First-principles data

Q: What does DFT (PBEsol) give for 1T-VTe2?
A: The enthalpy of formation is -0.32 eV per atom.

Q: What does vdW-DF-cx give for TiHf3N4 (R-3m, No. 166)?
A: The enthalpy of formation is -2.14 eV per atom.

Q: What does r2SCAN+SOC give for In4Sn3Pb (I-42m) (remark: doubtful: it includes the strain energy of another functional's geometry)?
A: The enthalpy of formation is 0.07 eV per atom.

Q: What does DFT (PBEsol) give for HfTiO4 (P-4m2) (remark: doubtful: it includes the strain energy of another functional's geometry)?
A: The enthalpy of formation is -3.34 eV per atom.
When HfTiO4 (orthorhombic alpha-PbO2 type, disordered, Pbcn) is measured, the formation enthalpy is -2034 kJ/mol (powder, 298 K, oxide-melt solution calorimetry with tabulated oxide enthalpies).

Task: estimate the DFT (PBEsol) result for KSn2AsBr2 (P-6m2).
Answer: enthalpy of formation -0.78 eV per atom

Task: estimate the r2SCAN+rVV10 result for AlLuO3 (Cm, No. 8) (remark: doubtful: it includes the strain energy of another functional's geometry).
Answer: enthalpy of formation -3.59 eV per atom

Task: estimate the r2SCAN meta-GGA result for Zr3Ti2Si3 (P63/mcm).
Answer: enthalpy of formation -0.90 eV per atom

Task: estimate the DFT (PBEsol) result for WMoIrO9 (P4mm).
Answer: enthalpy of formation -1.53 eV per atom

Q: What does PET-OMat-S (machine-learned potential) give for Ni4GeSi3 (Pm, No. 6)?
A: The enthalpy of formation is -0.42 eV per atom.

Q: What does DFT-LDA give for SnMoTe4 (P3m1, No. 156) (remark: doubtful: it includes the strain energy of another functional's geometry)?
A: The enthalpy of formation is 0.06 eV per atom.

Q: What does DFT (PBE) give for Sn5SSe5Te4 (P3m1, No. 156) (remark: doubtful: it includes the strain energy of another functional's geometry)?
A: The enthalpy of formation is -0.16 eV per atom.

Q: What does rSCAN give for AgCu2Al (R3m) (remark: doubtful: it includes the strain energy of another functional's geometry)?
A: The enthalpy of formation is -0.06 eV per atom.

Task: estimate the DFT (PBE) result for Ti2ZrHfS8 (P422, No. 89) (remark: doubtful: it includes the strain energy of another functional's geometry).
Answer: enthalpy of formation -1.23 eV per atom

Q: What does PET-OMat-S (machine-learned potential) give for Mg2PTe2 (P6_3/mmc, No. 194) (remark: doubtful: it includes the strain energy of another functional's geometry)?
A: The enthalpy of formation is -0.25 eV per atom.

Task: estimate the PET-OMat-S (machine-learned potential) result for Al5Co4Au (Cm, No. 8).
Answer: enthalpy of formation -0.34 eV per atom

Task: estimate the PBE+U result for Ni3Rb2CsF9 (R-3m, No. 166).
Answer: enthalpy of formation -2.63 eV per atom

Task: estimate the DFT-LDA result for Ga3Ni2Co4Fe3 (P-3m1, No. 164) (remark: doubtful: it includes the strain energy of another functional's geometry).
Answer: enthalpy of formation -0.17 eV per atom

Q: What does r2SCAN meta-GGA give for Co6NbMo (P4/mmm, No. 123)?
A: The enthalpy of formation is 0.08 eV per atom.

Task: estimate the SCAN result for Ni3IrSi4 (Cc, No. 9) (remark: doubtful: it includes the strain energy of another functional's geometry).
Answer: enthalpy of formation -0.59 eV per atom

Task: estimate the PET-MAD-S 1.6 (machine-learned potential) result for ZnK6Te4 (P6_3mc, No. 186).
Answer: enthalpy of formation -1.19 eV per atom

Task: estimate the DFT (PBE) result for Zr2HfSiO8 (Pmm2, No. 25) (remark: doubtful: it includes the strain energy of another functional's geometry).
Answer: enthalpy of formation -2.95 eV per atom

Task: estimate the DFT (PBEsol) result for Al5W (P6_322, No. 182) (remark: doubtful: it includes the strain energy of another functional's geometry).
Answer: enthalpy of formation -0.16 eV per atom

Q: What does DFT-LDA give for La2TiMnO6 (Fm-3m)?
A: The enthalpy of formation is -3.28 eV per atom.

Task: estimate the DFT (PBEsol) result for MnTiBa2O6 (P4/mmm, No. 123) (remark: not the ground state; doubtful: it includes the strain energy of another functional's geometry).
Answer: enthalpy of formation -2.87 eV per atom